Computed values

α-Ge3N4; DFT-LDA; lowest ω_opt(Γ) (< 0 if imaginary) 113.2 cm^-1; direction-averaged optical dielectric constant 5.048
AlGa5N6 (P3m1), (0001) plane strained biaxially by +2.4%, remaining dimensions unchanged; HSE06@PBE; theoretical energy gap 3.11 eV
CuPt-ordered Ga2PAs; r²SCAN; theoretical energy gap 1.23 eV [lab value: Ga2PAs (alloy, F-43m): band gap 2.0 eV (300 K)]
B2NAs (Cmm2), keeping the B2NP lattice; optB88-vdW; theoretical energy gap 0.37 eV
AgNi (R-3m); SevenNet-l3i5 (machine-learned potential); arithmetic mean of the Voigt and Reuss shear moduli 43.79 GPa; modulus of elasticity (Hill average) 118.3 GPa; elastic modulus C11 222.7 GPa; elastic modulus C12 117.5 GPa; elastic modulus C13 80.83 GPa; elastic modulus C33 199.6 GPa
SnSiGe2 (I-42d); HSE06@PBE; theoretical direct band gap 1.034 eV
PtS2 (P-3m1), +2% biaxial strain parallel to (0001); MACE-MPA-0+D3(BJ) (machine-learned potential) (remark: without LO-TO splitting); highest optical phonon frequency at Γ 315 cm^-1 [lab value: PtS2 (P-3m1): highest zone-centre phonon 343 cm⁻¹ (film, Raman)]
wurtzite CdSe (P63mc), +1.6% biaxial strain in the (0001) plane, other dimensions held; GGA-PBEsol; theoretical direct band gap 0.475 eV [lab value: unstrained CdSe (P63mc): band gap 1.8 eV (0 K)]